Computed values

Within DFT-r2SCAN, SrCuIn5 in I4mm, no. 107 is found to have a density of 6.76 g/cm³, an energy above competing phases of 15 meV/atom, a cohesive energy of 2.82 eV/atom and a states at Fermi level of 0.26 per eV per atom.
Ni14Mn3Fe6Si7O40 in Cm, no. 8 was studied in DFT-HSE06, where its calculated least direct gap equals 1.96 eV.
In experiments on RuB2 (Pmmn), the volume is 8.97 Å³/atom (diffraction). ReB2-type RuB2 in P63/mmc was studied in DFT-r2SCAN, where its volume equals 9 Å³/atom.
Mn4GaGeW2O12 in P-1, no. 2 was studied in r2SCAN+U, where its bulk modulus equals 205 GPa.
CrN in P63/mmc was studied in DFT-HSE06, where its calculated least direct gap equals 2.46 eV.
Within r2SCAN+U+rVV10, Co2In2ZrTeO10 in P2_1/c, no. 14 is found to have a volume of 11 Å³/atom.
Cu6ZnSn in P-6m2, no. 187 was studied in DFT-r2SCAN, where its net moment equals 0.0 μB/atom.
Within r2SCAN+rVV10, InTaF8 in P2_1/c, no. 14 is found to have an energy of formation of -3.2 eV/atom.